{"formula": "Ir2HfY", "sg": "P4/mmm", "case": "niobium at the hafnium position, site fraction 1/8", "xc": "DFT (r2SCAN)", "remark": "doubtful: two programs disagree under PBEsol", "unit-cell parameter c [Å]": 7.250}
{"formula": "AgPt4Te8", "sg": "I-4m2", "case": "selenium at the tellurium position (4-fold site), site fraction 1/16", "xc": "OFR2", "remark": "doubtful: it includes the strain energy of another functional's geometry", "energy of substitution [eV]": -0.05}
{"formula": "RhZnMgO4", "sg": "Imma", "case": "iridium at the rhodium position, site fraction 1/4", "xc": "hybrid DFT (HSE06)", "electronic DOS in a window of about ±0.4 eV centered on the Fermi energy [states/eV per atom]": 0.024, "spin polarization near the Fermi level [%]": -38.24, "net spin magnetisation per cell [Bohr magnetons]": 4, "largest atomic spin magnetic moment [Bohr magnetons]": 1.030}
{"formula": "ordered Pd3PtZn1.5Cd0.5", "sg": "I4mm", "xc": "DFT (r2SCAN)", "D_calc [g/cm³]": 12.52, "average distance from each atom to its closest neighbor [Å]": 2.661, "lattice constant a [Å]": 4.047, "unit-cell parameter c [Å]": 21.66, "avg. distance from Zn to its 12 NNs [Å]": 2.719, "avg. distance from Cd to its 12 NNs [Å]": 2.779}
{"formula": "ordered Ga0.875Al0.125As0.25Sb0.75", "sg": "Pm", "case": "neutral antimony-site vacancy (site 5 of 6), 32 atoms per supercell", "xc": "DFT (PBEsol)", "calculated ε(lowest unoccupied) − ε(highest occupied) [eV]": 0.000}
{"formula": "V7Si(100)", "sg": "I4/mmm", "case": "film 10.5 angstroms in thickness", "xc": "BEEF-vdW", "remark": "doubtful: it includes the strain energy of another functional's geometry", "surface energy per unit area [J/m^2]": 2.50}
{"formula": "Sn3Ge4", "sg": "P-1", "case": "silicon at the tin position (site 3 of 3), site fraction 1/12", "xc": "DFT (r2SCAN)", "electronic DOS in a window of about ±0.4 eV centered on the Fermi energy [states/eV per atom]": 0.049}
{"formula": "Al3Cu2Ta3", "sg": "P3m1", "xc": "HISS", "electronic DOS in a window of about ±0.2 eV centered on the Fermi energy [states/eV per atom]": 0.287}
{"formula": "Cu4Y4K2Se9", "sg": "C2/m", "xc": "HSEsol", "calculated maximum gap around the Fermi energy [eV]": 1.546, "calculated ε(lowest unoccupied) − ε(highest occupied) [eV]": 1.546}
{"formula": "BiRu2O6", "sg": "P-31m", "case": "neutral ruthenium-site vacancy, 27-atom cell, μi = μi(pure element)", "xc": "DFT (PBEsol)", "formation enthalpy [eV]": 3.15}
{"formula": "ordered GeS0.5Se0.5", "sg": "P3m1", "case": "neutral sulfur on the selenium site (site 1 of 3), 48 atoms per supercell", "xc": "HISS", "calculated maximum gap around the Fermi energy [eV]": 0.499, "calculated ε(lowest unoccupied) − ε(highest occupied) [eV]": 0.499, "experiment": "undoped GeS0.5Se0.5 (alloy, Pnma): band gap = 1.38 eV (polarised absorption and photoreflectance)"}
{"formula": "hexagonal TaB2", "case": "phosphorus at the boron position, site fraction 1/16", "xc": "SevenNet-l3i5 (machine-learned potential)", "energy of substitution [eV]": 1.89}
{"formula": "PbTa2K3O9", "sg": "P-3m1", "case": "neutral lead on the tantalum site, 30-atom cell, μi = μi(pure element)", "xc": "r²SCAN+rVV10", "formation enthalpy [eV]": 10.55}
{"formula": "Zn3FeSc4", "sg": "P4/mmm", "xc": "DFT (PBEsol)", "heat of formation [eV atom⁻¹]": -0.32}
{"formula": "PuCl3(0001)", "sg": "P6_3/m", "case": "film 6.2 angstroms in thickness", "xc": "LDA+U+SOC", "largest atomic spin magnetic moment [Bohr magnetons]": 4.683, "highest atom-resolved orbital moment mL in absolute value [Bohr magnetons]": 3.647}
{"formula": "AuIrVNb5", "sg": "Pmm2", "xc": "PET-OMat-S (machine-learned potential)", "mean atomic volume [Å^3/atom]": 17.1}
{"formula": "NiTa4P(101)", "sg": "P4/mcc", "case": "film 5.7 angstroms in thickness", "xc": "HSEsol", "calculated VBM–CBM gap [eV]": 0.00}
{"formula": "Ga2In2AgLi2NaS8", "sg": "C2", "xc": "hybrid DFT (HSE06)", "remark": "doubtful: it includes the strain energy of another functional's geometry", "mixing enthalpy with respect to I-4 NaLiInGaS4 and I-4 LiAgInGaS4 [meV/atom]": 2.207}
{"formula": "ordered In0.125Ga0.75Al0.125P", "sg": "P1", "xc": "CAM-B3LYP", "calculated maximum gap around the Fermi energy [eV]": 3.979, "calculated ε(lowest unoccupied) − ε(highest occupied) [eV]": 3.979}
{"formula": "MnK2H6", "sg": "Fm-3m", "xc": "vdW-DF-cx+SOC", "largest atomic spin magnetic moment [Bohr magnetons]": 3.059, "highest atom-resolved orbital moment mL in absolute value [Bohr magnetons]": 0.001}
{"formula": "Nb3ZrC3", "sg": "R3m", "xc": "HSE12", "electronic DOS in a window of about ±0.4 eV centered on the Fermi energy [states/eV per atom]": 0.426}
{"formula": "In6AsSb5", "sg": "P4mm", "case": "Sn substituting for In (next to 2 In and 8 Sb), 1 in 12", "xc": "HSE03", "remark": "doubtful", "electronic DOS in a window of about ±0.4 eV centered on the Fermi energy [states/eV per atom]": 0.418}
{"formula": "CaZnSbH", "sg": "R-3m", "case": "(11-20) surface, 4.3 Å film", "xc": "DFT (r2SCAN)", "electron affinity χ [eV]": 2.94}
{"formula": "Sr3TiCr2O9", "sg": "P3m1", "case": "neutral Sr vacancy (site 1 of 2), 45-atom cell, from the pure elements", "xc": "DFT (PBEsol)", "formation enthalpy [eV]": 6.59}